DFT results

| formula | symmetry | case | theory | remark | result | experimental value |
|---|---|---|---|---|---|---|
| SrSbPO<sub>6</sub> | P312 | - | DFT (PBEsol) | without LO-TO splitting | highest zone-center phonon 740 cm⁻¹ | - |
| Li<sub>2</sub>MgGeSe<sub>4</sub> | I-4 | - | DFT (r2SCAN) | - | hole mass (harmonic mean over directions) 0.597 m_e; highest zone-centre vibration of the computed cell 353.6 cm⁻¹ | - |
| CsKPb2O3 | C2 | - | hybrid DFT (HSE06) | - | hole mass (harmonic mean over directions) 0.381 m_e; shear modulus (Hill average) 10.41 GPa; Young's modulus (Hill average) 26.08 GPa; highest zone-centre vibration of the computed cell 590.9 cm⁻¹; energy of mixing from K2Pb2O3 and Cs2Pb2O3 in the I213 structure 14.35 meV/atom; Poisson's ratio (Hill average) 0.253 | - |
| BaOsO<sub>3</sub> | Pm-3m | at 4 GPa | BEEF-vdW | - | density of states within about 0.2 eV of the Fermi level 0.872 states/eV per atom | - |
| B4P2AsSb | Pmm2 | at 15 GPa | PET-OMAD-S (machine-learned potential) | - | mean lattice thermal conductivity at 300 K 196.9 W/(m K); mean lattice thermal conductivity at 300 K with a single isotope of each element 223.1 W/(m K) | - |
| Li2PbI4 | C2/m | - | DFT (r2SCAN) | - | mean distance from the Pb site to its 6 nearest neighbours 3.249 Å | - |
| Zr<sub>2</sub>AgIn | Pmmm | - | hybrid DFT (HSE06) | - | transverse speed of sound in a polycrystal 2.310 km/s; elastic Debye temperature 279.5 K | - |
| Ba<sub>4</sub>N<sub>2</sub>HBr | R-3m | -1.5% biaxial strain parallel to (0001) | DFT (r2SCAN) | - | energy relative to the unstrained cell 2.987 meV/atom; mean in-plane stress, positive in tension -1.215 GPa | - |
| Ga<sub>3</sub>AlN<sub>2</sub>As<sub>2</sub> | Cm | - | hybrid DFT (HSE06) | - | density of states within about 0.2 eV of the Fermi level 0.081 states/eV per atom | - |
| Ba2CdTeO6 | R-3 | +2.4% biaxial strain in the (0001) plane | DFT (PBEsol) | - | lowest optical phonon at the zone centre (negative if imaginary) 82.28 cm⁻¹; mean electronic relative permittivity 4.834; long-wavelength refractive index (mean over directions) 2.199 | - |
| BaAlF<sub>6</sub> | Fm-3m | - | DFT (PBEsol) | - | lowest optical phonon at the zone centre (negative if imaginary) 16.48 cm⁻¹ | - |
| Sr<sub>2</sub>Ca<sub>4</sub>TeSe<sub>2</sub>S<sub>3</sub> | C2 | - | DFT (r2SCAN) | - | theoretical band gap 2.45 eV | - |
| Ti<sub>2</sub>SiSb<sub>3</sub> | P-4m2 | - | SevenNet-l3i5 (machine-learned potential) | - | bulk modulus 90 GPa | - |
| B2 TiRu | Pm-3m | - | hybrid DFT (HSE06) | without LO-TO splitting | highest zone-center phonon 232 cm⁻¹ | - |
| CsBrF6 | R-3m | - | DFT (PBEsol) | - | volume 18.5 Å³ per atom | CsBrF6 (R-3): volume 17.48 Å³/atom (diffraction) |
| SrCoSi | P4/nmm | - | HSE12s | - | lowest optical phonon at the zone centre (negative if imaginary) 94.52 cm⁻¹ | - |
| La<sub>2</sub>AgGa<sub>3</sub> | P3m1 | - | PET-OMAD-S (machine-learned potential) | - | volume 22.8 Å³ per atom | - |
| ScLiSTe | R-3m | - | PBE0-1/3 | - | theoretical band gap 3.44 eV | - |
| GeSc2STe3 | R3m | -0.5% biaxial strain in the (0001) plane | r2SCAN+rVV10 | - | density of states within about 0.2 eV of the Fermi level 0.242 states/eV per atom; energy relative to the unstrained cell 0.452 meV/atom; mean in-plane stress, positive in tension -0.559 GPa | - |
| TaV<sub>3</sub>In<sub>2</sub>C<sub>2</sub> | P3m1 | - | DFT (PBEsol) | - | elastic constant C33 290.9 GPa; elastic constant C44 117.0 GPa; Poisson's ratio (Hill average) 0.235; longitudinal speed of sound in a polycrystal 5.992 km/s; transverse speed of sound in a polycrystal 3.527 km/s; elastic Debye temperature 487.8 K | - |
| Ta<sub>4</sub>W<sub>3</sub> | I4/mmm | - | MACE-MPA-0 (machine-learned potential) | - | lowest optical phonon at the zone centre (negative if imaginary) 59.20 cm⁻¹ | - |
| YZr<sub>2</sub>N<sub>3</sub> | I4/mmm | +1% biaxial strain parallel to (001) | AM05 | - | density of states within about 0.2 eV of the Fermi level 0.273 states/eV per atom; energy relative to the unstrained cell 3.778 meV/atom; mean in-plane stress, positive in tension 5.125 GPa | - |
| HgBe<sub>3</sub>Se<sub>4</sub> | P-43m | - | DFT (r2SCAN) | without LO-TO splitting | highest zone-center phonon 513 cm⁻¹ | - |
| In<sub>4</sub>BSb<sub>5</sub> | R3m | - | PET-OMat-S (machine-learned potential) | - | bulk modulus 42 GPa | - |
| MgZr<sub>2</sub>Al | P4/mmm | - | DFT-LDA | - | lowest optical phonon at the zone centre (negative if imaginary) 114.3 cm⁻¹ | - |
| Ba3Ti2O7 | I4/mmm | - | r2SCAN+D3(BJ)-ATM | - | theoretical band gap 2.32 eV | - |
| RbLi2Sb | R-3m | - | MACE-MPA-0+D3(BJ) (machine-learned potential) | without LO-TO splitting | highest zone-center phonon 400 cm⁻¹ | - |
| Cd<sub>2</sub>ZnSeTe<sub>2</sub> | I-4m2 | - | PBEsol+D3 | - | shear modulus (Hill average) 16.89 GPa; Young's modulus (Hill average) 45.76 GPa; elastic constant C11 80.71 GPa; elastic constant C12 31.36 GPa; elastic constant C13 45.49 GPa | - |
| B<sub>5</sub>N<sub>4</sub>Sb | I-4 | - | GFN1-xTB (tight binding) | without LO-TO splitting | highest zone-center phonon 1045 cm⁻¹ | - |
| TaW<sub>2</sub>Si<sub>6</sub> | C222 | - | DFT (PBEsol) | - | bulk modulus 221 GPa | - |
| Zn4SiGeO8 | F-43m | - | DFT-LDA | doubtful: it includes the strain energy of another functional's geometry | formation energy -2.01 eV per atom | - |
| Ba<sub>4</sub>Zr<sub>3</sub>PbO<sub>12</sub> | Im-3m | +1.6% axial strain along [111] at fixed cross-section | DFT (r2SCAN) | - | theoretical smallest direct gap 2.669 eV | - |